DFT results

Sc3NiCu2 (Cmmm), +1.5% biaxial strain in the (001) plane | GGA-PBEsol | V/N 16.3 Å3/atom
MoNb2TaC4 (Pmmm) | GGA-PBEsol | V/N 10.8 Å3/atom
TaW3 (Immm) | rev-vdW-DF2 | V/N 16.3 Å3/atom
Ca2SeH2 (I4/mmm) | GGA-PBEsol | V/N 16.2 Å3/atom
Ti2TaS5Se (P3m1), at 3 GPa | r²SCAN+D3(BJ) | V/N 18.4 Å3/atom
Pb2CdI6 (P-31m), at 1.5 GPa | CHGNet 0.3.0+D3(BJ) (machine-learned potential) (remark: doubtful: it relaxed to a cell whose proportions differ from the given one's by over 8%) | V/N 36.4 Å3/atom
Rh3Pd3Zn3InGa2 (Cmm2) | r²SCAN | V/N 14.3 Å3/atom
ordered Ga0.5Al0.5P0.75Sb0.25 (C2), at 6 GPa | LDA | V/N 20.3 Å3/atom
YScGeO5 (C2/c) | r²SCAN | V/N 12.6 Å3/atom
RuCoNiAl3 (P4mm), -1% biaxial strain in the (001) plane | GGA-PBEsol | V/N 12.0 Å3/atom
BaNiSi (P4/nmm) | GGA-PBEsol | V/N 25.8 Å3/atom
aluminium arsenate (AlAsO4) (P2_1) | HSE | V/N 17.1 Å3/atom; vs experiment: AlAsO4 (P3121): volume 13.61 Å³/atom (173 K, diffraction)
Mg4RhPd (P4/mmm) | PET-OMAD-S (machine-learned potential) | V/N 17.1 Å3/atom
ordered Sc0.5Al0.5N (I4_1/amd) | GGA-PBEsol | V/N 9.9 Å3/atom
TaMo5 (C2/m) | r²SCAN | V/N 16.0 Å3/atom
Sc4Au3In (R-3m) | GGA-PBEsol | V/N 19.6 Å3/atom
LuScHfC2 (Imm2) | PET-MAD-S 1.6 (machine-learned potential) | V/N 16.0 Å3/atom
Ca2YSe3 (C2/m) | N12 | V/N 24.2 Å3/atom
B2PAs (P-4m2), -1.2% uniaxial strain along [100] | GFN1-xTB (tight binding) | V/N 12.4 Å3/atom
NaPtPO4 (I4/mcm) | r²SCAN+D3(BJ)-ATM | V/N 14.2 Å3/atom
delafossite PdCoO2 (R-3m), +1.2% biaxial strain in the (0001) plane | PET-MAD-S 1.6 (machine-learned potential) | V/N 10.4 Å3/atom
HfZrIn (P6_3/mmc) | r²SCAN | V/N 21.9 Å3/atom
RbCdPO4 (I-4) | r²SCAN | V/N 19.0 Å3/atom
LaHfTaO6 (P4_2nm) | r²SCAN | V/N 13.8 Å3/atom
HfSi6C2Ge5 (R3m) | GGA-PBEsol | V/N 18.6 Å3/atom
BaSr2InO (P4/mmm) | r²SCAN | V/N 29.9 Å3/atom
ScNb3Zr2 (P-62m) | GGA-PBEsol | V/N 19.9 Å3/atom
SrO (Pm-3m) | r²SCAN | V/N 15.0 Å3/atom; vs experiment: SrO (Fm-3m): volume 17.19 Å³/atom (298 K, diffraction)
Rb2CdGeSe4 (I-42m) | GGA-PBEsol | V/N 28.7 Å3/atom
Ti3WN2 (Imma) | HSE | V/N 12.0 Å3/atom
1T-niobium diselenide (P-3m1), +1.5% uniaxial strain along [1-100] | r²SCAN+D3(BJ) | V/N 22.0 Å3/atom; vs experiment: unstrained NbSe2 (P-6m2): volume 21.56 Å³/atom (diffraction)
CdPbGeO4 (Pmc2_1), +1.6% biaxial strain in the (100) plane | r²SCAN | V/N 14.3 Å3/atom